{"compound": "C₈H₆Te₂", "space_group": "P2₁/c, no. 14", "method": "r2SCAN+D3(BJ)", "computed electronic band gap [eV]": 2.12}
{"compound": "SrAu2Ga2", "space_group": "P4/nmm", "system": "at 3 GPa", "method": "r²SCAN", "ΔV/V_0 [%]": -3.473}
{"compound": "AgNbO3", "space_group": "R-3", "method": "revTPSS", "hole effective mass (harmonic mean over directions) [m0]": 2.194}
{"compound": "zinc telluride", "space_group": "F4̄3m, no. 216", "method": "PBEsol", "atomic volume [A^3/atom]": 27.9, "observed": "volume = 28.22 Å³/atom (diffraction)"}
{"compound": "Cs2PbTe2", "space_group": "Ibam", "system": "+2.4% biaxial strain in the (001) plane", "method": "HSE06", "atomic volume [A^3/atom]": 53.6}
{"compound": "Ta4Co7Ag", "space_group": "R-3m", "system": "-1% uniaxial strain along [1-100]", "method": "PBEsol", "magnetic moment per atom [μB/atom]": 0.05}
{"compound": "Ir₆NiRu", "space_group": "Cmmm, no. 65", "system": "-1.2% biaxial strain in the (001) plane", "method": "MACE-MPA-0 (machine-learned potential)", "strain-induced change in total energy [meV per atom]": 9.943, "average of the two in-plane principal stresses (tension taken as positive) [GPa]": -9.558}
{"compound": "Sc₂InTe", "space_group": "P6₃/mmc, no. 194", "method": "PBEsol", "lowest Γ-point phonon frequency excluding acoustic modes (imaginary reported as negative) [cm^-1]": 62.64}
{"compound": "CaAuSb", "space_group": "P63mc", "system": "+2.4% biaxial strain in the (10-10) plane", "method": "PET-OMat-S (machine-learned potential)", "atomic volume [A^3/atom]": 26.2, "observed": "unstrained CaAuSb (P63/mmc): volume = 23.85 Å³/atom (diffraction)"}
{"compound": "Mg₃Al₂O₆", "space_group": "R3m, no. 160", "method": "HSE06", "computed electronic band gap [eV]": 5.44}
{"compound": "HfTi3CrC5", "space_group": "R3m", "system": "-2.25% biaxial strain in the (0001) plane, other dimensions held", "method": "r²SCAN", "⟨d_NN⟩ [Å]": 2.121, "minimum first-shell coordination distance d_min of Ti [Å]": 2.134, "largest Ti–ligand distance in the first coordination shell [Å]": 2.143}
{"compound": "Cu₃Co₂PtNi₂", "space_group": "Fmmm, no. 69", "method": "PBEsol", "polycrystalline P-wave velocity [km/s]": 5.285, "polycrystalline transverse sound velocity [km/s]": 2.666, "elastic-constant Debye temperature T_D [K]": 394.8}
{"compound": "BaMg2LaFe", "space_group": "P4/mmm", "system": "+2% biaxial strain in the (001) plane", "method": "PBEsol", "atomic volume [A^3/atom]": 28.2}
{"compound": "KLiNb₂O₆", "space_group": "Amm2, no. 38", "method": "r²SCAN", "hole effective mass (harmonic mean over directions) [m0]": 1.578}
{"compound": "FeCo₃Al₂", "space_group": "P4/mmm, no. 123", "system": "+0.5% uniaxial strain along [001]", "method": "PBEsol", "average Poisson strain [%]": -0.166}
{"compound": "HfPtO₄", "space_group": "I4₁md, no. 109", "method": "r2SCAN+D3(BJ)", "atomic volume [A^3/atom]": 11.7}
{"compound": "C₂₄H₁₈NPS", "space_group": "P1̄, no. 2", "system": "at 2 GPa", "method": "rVV10", "electron band mass [m0]": 3.44}
{"compound": "Mg2Nb2O7", "space_group": "C2/m", "method": "r²SCAN", "formation energy [eV/atom]": -2.99}
{"compound": "AsNi2GaO6", "space_group": "R3", "method": "PBEsol", "magnetic moment per atom [μB/atom]": 0.00}
{"compound": "Ti₄CrMoPt₂", "space_group": "P4/mmm, no. 123", "method": "vdW-DF-C09", "density of electronic states g(E) within roughly 0.2 eV on either side of the Fermi level [states/eV per atom]": 0.710}
{"compound": "Sr₂MgH₆", "space_group": "P3̄m1, no. 164", "system": "+2% uniaxial strain along [11-20]", "method": "HSE06", "remark": "doubtful", "electron band mass [m0]": 0.39}
{"compound": "Zr₂IrRh₃", "space_group": "R3̄m, no. 166", "method": "vdW-DF-C09", "density of electronic states g(E) within roughly 0.2 eV on either side of the Fermi level [states/eV per atom]": 1.041}
{"compound": "Pd₂AgGe", "space_group": "P4/mmm, no. 123", "method": "MACE-MPA-0 (machine-learned potential)", "bulk modulus [GPa]": 123}
{"compound": "RaP₂O₆", "space_group": "P3̄1m, no. 162", "method": "MS-PBEl", "remark": "doubtful", "hole effective mass (harmonic mean over directions) [m0]": 2.757}
{"compound": "Cu₄CdHgBr₈", "space_group": "Amm2, no. 38", "method": "LDA", "remark": "doubtful: it includes the strain energy of another functional's geometry", "formation energy [eV/atom]": -0.61}
{"compound": "C₁₆H₄Cl₄N₄", "space_group": "P1̄, no. 2", "system": "at 6 GPa", "method": "r2SCAN+D3(BJ)-ATM", "remark": "doubtful", "hole effective mass (harmonic mean over directions) [m0]": 2.335}
{"compound": "GeI3", "space_group": "R-3", "method": "MN12-L", "computed electronic band gap [eV]": 2.20}
{"compound": "CI3F", "space_group": "Pnma", "system": "at 4.5 GPa", "method": "rev-vdW-DF2", "computed electronic band gap [eV]": 1.56}
{"compound": "Pt3NiS8", "space_group": "R-3m", "method": "HSE06+D3", "cell length a [Å]": 6.923, "cell length c [Å]": 16.63, "density ρ [g/cm^3]": 6.499, "⟨d_NN⟩ [Å]": 2.303, "minimum first-shell coordination distance d_min of S [Å]": 2.265, "largest S–ligand distance in the first coordination shell [Å]": 2.364}
{"compound": "Fe₃GaN", "space_group": "Cmcm, no. 63", "system": "+1% biaxial strain in the (001) plane", "method": "HSE06", "computed electronic band gap [eV]": 0.00}
{"compound": "C₆H₅I₂N", "space_group": "P2₁2₁2₁, no. 19", "system": "+2% biaxial strain in the (010) plane", "method": "r2SCAN+D3(BJ)-ATM", "atomic volume [A^3/atom]": 14.8, "observed": "unstrained C6H5I2N (P212121): volume = 14.58 Å³/atom (200 K, diffraction)"}
{"compound": "BaZnGa₂", "space_group": "Cmcm, no. 63", "method": "r2SCAN+SOC", "atomic volume [A^3/atom]": 24.1}